{"compound": "Zn₂Sn₂As₃P", "space_group": "C2", "method": "HSE06 hybrid DFT", "calculated band gap [eV]": 0.92}
{"compound": "Ba₃Mg₆Pt₃Ag₂Au", "space_group": "Fmm2", "system": "+1.5% (010) biaxial strain", "method": "HSE12s", "remark": "doubtful: the average over energy may be far from the value at the Fermi level itself, and can even change the other way", "density of states within about 0.4 eV of the Fermi level [states/eV per atom]": 0.387}
{"compound": "TaNi4", "space_group": "R-3m", "method": "BEEF-vdW", "formation energy [eV/atom]": 0.14}
{"compound": "CsMnCoCl₆", "space_group": "P312", "method": "MACE-MPA-0 (machine-learned potential)", "shear modulus (Hill average) [GPa]": 6.70, "Young's modulus (Hill average) [GPa]": 17.69, "elastic constant C11 [GPa]": 33.39, "elastic constant C12 [GPa]": 17.87, "elastic constant C13 [GPa]": 6.89, "elastic constant C33 [GPa]": 23.37}
{"compound": "Hf₃S₅Te", "space_group": "P3m1", "system": "+2.4% (0001) biaxial strain", "method": "BEEF-vdW", "density of states within about 0.2 eV of the Fermi level [states/eV per atom]": 0.219, "energy relative to the unstrained cell [meV/atom]": 10.33, "mean in-plane stress, positive in tension [GPa]": 2.833}
{"compound": "Hf4VC2N3", "space_group": "I4mm", "method": "DFT (PBEsol)", "volume [Å³/atom]": 11.2}
{"compound": "Au₇Ag₂In₂", "space_group": "C2/m", "method": "DFT (PBEsol)", "volume [Å³/atom]": 18.9}
{"compound": "BaCa₂Sn", "space_group": "Cmcm", "system": "-0.8% (001) biaxial strain", "method": "AM05", "density of states within about 0.2 eV of the Fermi level [states/eV per atom]": 0.645, "energy relative to the unstrained cell [meV/atom]": 0.784, "mean in-plane stress, positive in tension [GPa]": -0.348}
{"compound": "C₁₂H₁₂Cl₁₂", "space_group": "P-1", "method": "optPBE-vdW", "remark": "doubtful", "electron effective mass [m_e]": 2.75}
{"compound": "ordered Nb₀.₃₇₅Ta₀.₆₂₅", "space_group": "P4/mmm", "method": "r2SCAN-L", "refractive index at 589 nm": 2.682, "refractive index at 193 nm": 0.986, "extinction coefficient at 193 nm": 2.908}
{"compound": "VSb₃S₈", "space_group": "R-3m", "method": "r2SCAN+D3(BJ)", "volume [Å³/atom]": 22.3}
{"compound": "SbAs₇O₁₂", "space_group": "P1", "method": "rev-vdW-DF2", "electron effective mass [m_e]": 1.23}
{"compound": "TaCoAl", "space_group": "P-62m", "method": "PBEsol+DMFT", "largest lasting moment of a d shell in the paramagnet [μB]": 0.233, "largest instantaneous moment of a d shell [μB]": 1.457, "mass enhancement of the quasiparticles": 1.268}
{"compound": "Zr₃Sn₃Ta₂N₂", "space_group": "Fmmm", "method": "r2SCAN+SOC", "remark": "doubtful: it includes the strain energy of another functional's geometry", "formation energy [eV/atom]": -0.16}
{"compound": "Au₅AgP", "space_group": "P4/mmm", "method": "PET-OMat-S (machine-learned potential)", "bulk modulus [GPa]": 111}
{"compound": "cubic BaFeO3", "space_group": "Pm-3m", "system": "+1.2% uniaxial strain along [001]", "method": "DFT-LDA", "magnetic moment [μB/atom]": 0.70, "experiment": "unstrained BaFeO3 (cubic perovskite, Pm-3m): saturation moment per atom 0.7 μB (powder, in a saturating field, magnetisation)"}